Calculated properties

Crystal & Symmetry & Case & experimental value & Theory & Remark & Result \\
\hline
orthorhombic CuCoY$_4$S$_2$ & Amm2, No. 38 & under biaxial strain of -3% in the (001) plane & - & WC & - & density of states within about 0.2 eV of the Fermi energy 0.642 states/eV per atom; strain-induced change in total energy 24.85 meV/atom; mean in-plane normal stress in the tension-positive convention -6.840 GPa \\
Mg2V3O8 & C2/m & -3% biaxial strain in the (001) plane & - & PBEsol & - & total magnetic moment per atom 0.08 Bohr magnetons per atom \\
orthorhombic Al$_2$STe$_2$ & Imm2, No. 44 & - & - & LDA & - & calculated E$_g$^dir 2.089 eV \\
Ba2ScBiPb2O9 & Cmmm & on the lattice of Ba2ScBiTi2O9 & - & optB88-vdW & doubtful & hole effective mass (harmonic mean over directions) 0.949 m_e \\
Ag2Se & Cmcm & - & Ag2Se (P212121): volume 19.80 Å³/atom (diffraction) & HSE06 & - & average volume per atom 24.5 A^3/atom \\
rhombohedral Al$_2$Mg$_3$Se$_6$ & R3, No. 146 & - & - & r2SCAN0 & - & calculated bandgap energy 4.21 eV \\
CoZr4N5 & I4/m & - & - & MS0 & not the ground state; doubtful: it includes the strain energy of another functional's geometry & heat of formation -1.50 eV atom⁻¹ \\
orthorhombic Cd$_5$MgS$_6$ & C222, No. 21 & - & - & HSE06 & - & average volume per atom 25.0 A^3/atom \\
orthorhombic CaB$_2$S$_4$ & Cccm, No. 66 & - & - & MACE-MPA-0 (machine-learned potential) & - & incompressibility 50 GPa \\
Zr2Ti4GeAs2 & Amm2 & at 1.5 GPa & - & AM05 & - & density of states within about 0.2 eV of the Fermi energy 0.549 states/eV per atom \\
orthorhombic Ga$_2$MgGeN$_4$ & Pmm2, No. 25 & keeping the MgGa$_2$SnN$_4$ lattice & - & r2SCAN & - & elastic Debye temperature θ$_D$ 611.6 K \\
orthorhombic Cd$_2$Mg$_2$CsAs$_3$ & Pmmm, No. 47 & - & - & HSE06 & - & incompressibility 28 GPa \\
tetragonal PtNi$_2$Ti & P4/mmm, No. 123 & under biaxial strain of -3% in the (001) plane & - & r2SCAN & - & average volume per atom 12.3 A^3/atom \\
rhombohedral IrFeMoGe & R3m, No. 160 & - & - & PBEsol+DMFT & - & maximum dynamically screened moment of a d shell in the paramagnetic state 2.257 Bohr magnetons; max. instantaneous d moment 2.562 Bohr magnetons \\
ScGeBiTe$_4$ & - & 2D slab, +1.5% equibiaxial in-plane strain & - & HSEsol & - & calculated bandgap energy 1.16 eV \\
monoclinic AsCl$_5$ & P2$_1$/c, No. 14 & keeping the SbCl$_5$ lattice & - & rVV10 & doubtful & hole effective mass (harmonic mean over directions) 4.918 m_e \\
SnSi4C5 & Cm & - & - & PBEsol & - & heat of formation -0.01 eV atom⁻¹ \\
monoclinic C$_3$H$_9$ISn & P2$_1$/m, No. 11 & under an applied pressure of 4.5 GPa & - & rVV10 & doubtful: the cells may differ in a second way, such as a distortion that only some of them made, so their differences needn't come from the stated change & calculated E$_g$^dir 3.127 eV \\
tetragonal Al$_2$Co$_3$ & P4/mmm, No. 123 & under biaxial strain of +1.5% in the (001) plane & - & LDA (VWN) & - & total magnetic moment per atom 0.37 Bohr magnetons per atom \\
rhombohedral Ta$_8$Te$_3$ & R-3m, No. 166 & - & - & r2SCAN+rVV10 & - & crystallographic density D$_x$ 14.05 g/cm³; average nearest-neighbor distance ⟨d$_{NN}$⟩ 2.840 angstrom; a-axis length 3.245 angstrom; unit cell dimension c 71.15 angstrom; average distance from the Ta site to the atoms in its nearest-neighbour shell 2.844 angstrom \\
Nb2Co3Cu & R-3m & +2% biaxial strain in the (10-10) plane & - & HSE06 & - & average volume per atom 12.9 A^3/atom \\
Ta4PdCu & P4/mmm & - & - & LAK & - & average volume per atom 17.2 A^3/atom \\
tetragonal TaAgF$_6$ & P4$_2$/mcm, No. 132 & - & - & HSE06 & - & heat of formation -2.89 eV atom⁻¹ \\
GeH3Cl & Cmc21 & +1% biaxial strain in the (001) plane & - & LDA & doubtful & hole effective mass (harmonic mean over directions) 1.546 m_e \\